optB88-vdW predicts that ZrSe2 (zirconium(IV) selenide) in P42/nmc, No. 137 has a mean atomic volume of 24.3 A^3/atom.

PET-OMAD-S (machine-learned potential) gives Cd6Hg2S3Se5 in R3m, No. 160 a mean atomic volume of 21.5 A^3/atom.

revPBE+D3(BJ) gives BiSbTe3 in R-3m (R-3m order with 0% unlike pairs) a mean atomic volume of 31.9 A^3/atom.

DFT (LDA) gives PbSe (lead monoselenide) in Pm-3m, No. 221 a mean atomic volume of 24.5 A^3/atom. As measured, PbSe (Fm-3m) has a volume of 28.71 Å³/atom (diffraction).

DFT-PBEsol gives WSiC2 in P3m1, No. 156 a mean atomic volume of 11.4 A^3/atom.

DFT (LDA) gives orthorhombic germanium(II) sulfide in Pnma, No. 62 a mean atomic volume of 18.8 A^3/atom. Measurements on it find a volume of 20.48 Å³/atom (diffraction).

PBE+U predicts that LuMo2FeO8 in P1 has a mean atomic volume of 12.2 A^3/atom.

DFT-PBEsol predicts that TiWSn4 in Fdd2 (+4.5% biaxial strain in the (001) plane) has a mean atomic volume of 22.0 A^3/atom.

DFT-PBEsol predicts that TaSiCSn in P3m1, No. 156 has a mean atomic volume of 16.6 A^3/atom.

PET-OMat-S (machine-learned potential) gives Ca3P2 (tricalcium diphosphide) in P-3m1, No. 164 (uniaxially strained by -1% along [11-20]) a mean atomic volume of 26.7 A^3/atom.

DFT-r2SCAN gives L12 ScPt3 in Pm-3m, No. 221 a mean atomic volume of 15.8 A^3/atom. Measurements on it find a volume of 15.45 Å³/atom (diffraction).

PET-OMat-S (machine-learned potential) gives ScZrRu3Ni3 in P-4m2 (+1.6% uniaxial strain along [110]) a mean atomic volume of 14.2 A^3/atom.

DFT-PBEsol gives VTaGe2 in Pmm2, No. 25 a mean atomic volume of 15.3 A^3/atom.

DFT-r2SCAN gives NbSiC2 in P3m1, No. 156 (biaxially strained by +2% in the (0001) plane) a mean atomic volume of 12.6 A^3/atom.

CHGNet 0.3.0 (machine-learned potential) gives Y3GeN3O2 in Fmm2 (+0.75% biaxial strain in the (001) plane) a mean atomic volume of 13.2 A^3/atom.

PET-MAD-S 1.6 (machine-learned potential) gives Pb2SSe in R-3m (+1.5% biaxial strain in the (0001) plane) a mean atomic volume of 28.5 A^3/atom.

DFT-PBE predicts that SiGe in Pmm2, No. 25 (biaxially strained by -1.5% in the (001) plane) has a mean atomic volume of 21.6 A^3/atom.

DFT-PBEsol predicts that In2MnPbTe4 in I-42m, No. 121 has a mean atomic volume of 28.4 A^3/atom.

SevenNet-l3i5 (machine-learned potential) gives FeCo3 in Pmm2, No. 25 (biaxially strained by -2% in the (010) plane) a mean atomic volume of 10.6 A^3/atom.

DFT-PBE predicts that alpha-quartz silicon(IV) oxide (pressure: 5 GPa) has a mean atomic volume of 11.9 A^3/atom. In the lab, SiO2 (P3221) at ambient pressure shows a volume of 12.58 Å³/atom (298 K, diffraction).

PET-OMat-S (machine-learned potential) gives LaNiO3 in Pm-3m (at 2 GPa) a mean atomic volume of 11.4 A^3/atom. Experimentally, LaNiO3 (R-3c) at ambient pressure has a volume of 11.25 Å³/atom (diffraction).

vdW-DF-C09 predicts that SnReS2Se2 in P3m1, No. 156 has a mean atomic volume of 21.1 A^3/atom.

rev-vdW-DF2 predicts that NbW3S7Se in P3m1, No. 156 (uniaxially strained by +0.8% along [11-20]) has a mean atomic volume of 18.7 A^3/atom.

DFT-PBE gives Ba2ZrNbO6 in P4/mmm, No. 123 a mean atomic volume of 14.6 A^3/atom.